PBE+U gives PbFeMoO5 [P-1] an atomic volume of 18 Å³ per atom.
SevenNet-0 (machine-learned potential) predicts that Pb2TiSnO6 [I4/m, #87] (+1% biaxial strain in the (110) plane) has an atomic volume of 13 Å³ per atom.
DFT-PBEsol gives zirconium(III) nitride [P6_3/mmc, #194] an atomic volume of 12 Å³ per atom. In experiments on ZrN (Fm-3m), the volume is 11.99 Å³/atom (diffraction).
DFT-PBEsol predicts that Hg3PO4Cl [P2_13, #198] has an atomic volume of 16 Å³ per atom. Experiment gives Hg3PO4Cl (P213) a volume of 15.83 Å³/atom (diffraction).
DFT-PBE predicts that B2 ScAl has an atomic volume of 19 Å³ per atom.
DFT-PBE gives Fe2Co3Pt3 [Pmmm, #47] an atomic volume of 13 Å³ per atom.
DFT-PBE gives Ag2Cu3NiSn2 [Pm] (-1.2% biaxial strain in the (001) plane) an atomic volume of 16 Å³ per atom.
SevenNet-0 (machine-learned potential) gives antiperovskite Na3OI (-2.4% biaxial strain in the (001) plane) an atomic volume of 21 Å³ per atom.